PBEsol run on In2AlP2As in P3m1 finished: volume = 25 Å³/atom
PET-OMat-S (machine-learned potential) run on Sr3Zr3Co2Ni2 in Cm, No. 8, +1% biaxial strain in the (100) plane finished: volume = 24 Å³/atom
LDA run on Bi in P63/mmc finished: volume = 29 Å³/atom [measured: Bi (R-3m): volume 35.38 Å³/atom (diffraction)]
PBEsol run on MnCo7 in P4/mmm, No. 123, +4.5% uniaxial strain along [100] finished: volume = 11 Å³/atom